First-principles data

At the GGA-PBEsol level, In2Ga2P2SbAs in P3m1 (1 + 1 superlattice) shows a formation enthalpy of -0.15 eV per atom.
At the SevenNet-l3i5+D3(BJ) (machine-learned potential) level, HfZrTiSnO$_{8}$ in P2, No. 3 (periodic 1/1 multilayer) shows a θ$_{D}$^el of 375.3 K.
At the rev-vdW-DF2 level, FeCoB$_{2}$ in Pmma, No. 51 (periodic 1/1 multilayer) shows an electronic DOS in a window of about ±0.4 eV centered on the Fermi energy of 0.683 states/eV per atom, a spin polarisation of the electronic states near the Fermi level of -24.11 % and a maximum site-projected spin moment of 0.874 μ_B.
At the Stillinger-Weber (force field) level, wurtzite CdS in P6$_{3}$mc, No. 186 shows an average volume per atom of 24.8 A^3/atom. Experiment gives it a volume of 25.12 Å³/atom (diffraction).
According to GGA-PBEsol, A15 Nb$_{3}$Al in Pm-3n, No. 223 has a formation enthalpy of -0.18 eV per atom. When Nb3Al (Pm-3n) is measured, the formation enthalpy is -77 kJ/mol (powder, 298 K, Knudsen effusion vapour pressure).
At the HSE06@PBE level, CdMg$_{3}$Se$_{2}$S$_{2}$ in Cm, No. 8 (periodic 1/1 multilayer) shows a calculated band gap of 3.16 eV.
According to PET-OMat-S (machine-learned potential), a sheet of GeScSbSe4 (remark: doubtful: it includes the strain energy of another functional's geometry) has a formation enthalpy of -0.40 eV per atom.
According to SevenNet-0 (machine-learned potential), CoTa$_{2}$ in Fm-3m, No. 225 has a formation enthalpy of 0.10 eV per atom.
At the PBE0@PBE level, Mg$_{2}$SeS in P4/mmm, No. 123 (periodic 3/3 multilayer) shows a calculated band gap of 3.77 eV.
According to PBE+D3(BJ), a sheet of TaS2 (two layers, parallel, S over Ta) has a unit-cell parameter a of 3.305 angstrom, a mean distance to the closest neighbouring atom of 2.469 angstrom, a vertical distance between the top and bottom atoms of 9.120 angstrom and a spacing d between monolayer centers in the bilayer of 5.980 angstrom.
At the rev-vdW-DF2 level, an ultrathin sheet of NbS$_{2}$ (bilayer, one layer rotated by 180°, S directly above Nb) shows a workfunction of 6.29 eV.
At the r²SCAN level, a sheet of BiAsSe2Te (two layers, parallel, Te over Bi) (remark: doubtful) shows an EA of 5.29 eV.
At the vdW-DF2 level, HfTiSiGe in Pmmm, No. 47 (periodic 1/1 multilayer) (remark: doubtful: it relaxed to a cell whose proportions differ from the given one's by over 8%) shows an average volume per atom of 18.5 A^3/atom.
According to revPBE, tetragonal BaNi2As2 in I4/mmm has an electronic DOS in a window of about ±0.4 eV centered on the Fermi energy of 0.763 states/eV per atom.
According to LDA, WVSeSTe$_{2}$ in P3m1, No. 156 (periodic 1/1 multilayer) has a magnetization M of 0.11 μ_B/atom.
At the GGA-PBE level, CsSnClIBr in P4/mmm, No. 123 (periodic 1/1 multilayer) shows an electron effective mass of 0.11 m_e.
According to GGA-PBEsol, BaSrTi$_{2}$O$_{6}$ in P4/mmm, No. 123 (periodic 1/1 multilayer) has a density ρ of 5.654 g/cm³, a mean distance to the closest neighbouring atom of 2.121 angstrom, a unit-cell parameter a of 3.941 angstrom, a c-axis length of 7.877 angstrom, a mean interatomic distance between barium and its 12 nearest neighbouring atoms of 2.818 angstrom and a mean interatomic distance between strontium and its 12 nearest neighbouring atoms of 2.755 angstrom.
At the GGA-PBE level, VNbAsP in Imm2 shows an electronic DOS in a window of about ±0.4 eV centered on the Fermi energy of 0.419 states/eV per atom.
At the HSEsol level, an ultrathin sheet of SnS$_{2}$ (bilayer, one layer rotated by 180°, S directly above Sn) shows an ionisation energy of 7.35 eV.
At the GGA-PBE level, GaAlAs$_{2}$ in P3m1, No. 156 shows an electron effective mass of 0.07 m_e.
According to PW91, a sheet of Al2SeS (two layers, parallel, Se over a hollow) (remark: doubtful) has an ionisation energy of 5.90 eV.
At the LDA level, a sheet of MoSe2 shows an ionisation energy of 5.57 eV.
According to r²SCAN, Ag$_{2}$CuSn in Pm, No. 6 (remark: doubtful: it includes the strain energy of another functional's geometry) has a formation enthalpy of 0.09 eV per atom.
At the AM05 level, In$_{2}$AlGaO$_{6}$ in P-6m2, No. 187 (periodic 1/1 multilayer) (remark: doubtful: it includes the strain energy of another functional's geometry) shows a formation enthalpy of -1.98 eV per atom.
According to SevenNet-0 (machine-learned potential), VGeO$_{4}$ in Cmmm, No. 65 (periodic 1/1 multilayer) has a G$_{H}$ of 78.19 GPa, a Young's modulus (Voigt–Reuss–Hill average) of 209.2 GPa, a highest Γ-point phonon frequency of the simulation cell of 722.2 cm⁻¹, a ν (Hill average) of 0.338, an isotropic aggregate V$_{P}$ of 7.868 km s⁻¹ and a v$_{t}$ (polycrystal) of 3.891 km s⁻¹.
At the Stillinger-Weber (force field) level, Cd4S2TeSe in P-4m2 (2 + 2 superlattice) shows an average volume per atom of 27.6 A^3/atom.
According to RPBE, ZrTiNbN$_{3}$ in P3m1, No. 156 has an electronic DOS in a window of about ±0.4 eV centered on the Fermi energy of 0.391 states/eV per atom.
According to rev-vdW-DF2, an ultrathin sheet of SnSb$_{2}$Te$_{4}$ has a unit-cell parameter a of 4.335 angstrom, a mean distance to the closest neighbouring atom of 3.073 angstrom and a vertical distance between the top and bottom atoms of 11.17 angstrom.
At the GGA-PBE level, AlAs shows a density ρ of 3.594 g/cm³, a mean distance to the closest neighbouring atom of 2.482 angstrom, a unit-cell parameter a of 5.732 angstrom and a mean interatomic distance between arsenic and its 4 nearest neighbouring atoms of 2.482 angstrom. As measured, it has a density of 3.76 g/cm³ (zincblende) and a = 5.66 Å (298 K).
At the GGA-PBEsol level, CdMgZn2Se4 in P3m1 shows an electron effective mass of 0.10 m_e.
According to RPBE, KNaTaNbO6 in R3 (1 + 1 superlattice) (remark: doubtful) has a hole eff. mass (directional harmonic avg.) of 1.750 m_e.
At the r²SCAN level, TiGaAl2Sb4 in P-4m2 (remark: doubtful) shows an electronic DOS in a window of about ±0.4 eV centered on the Fermi energy of 0.239 states/eV per atom and a spin polarisation of the electronic states near the Fermi level of 94.61 %.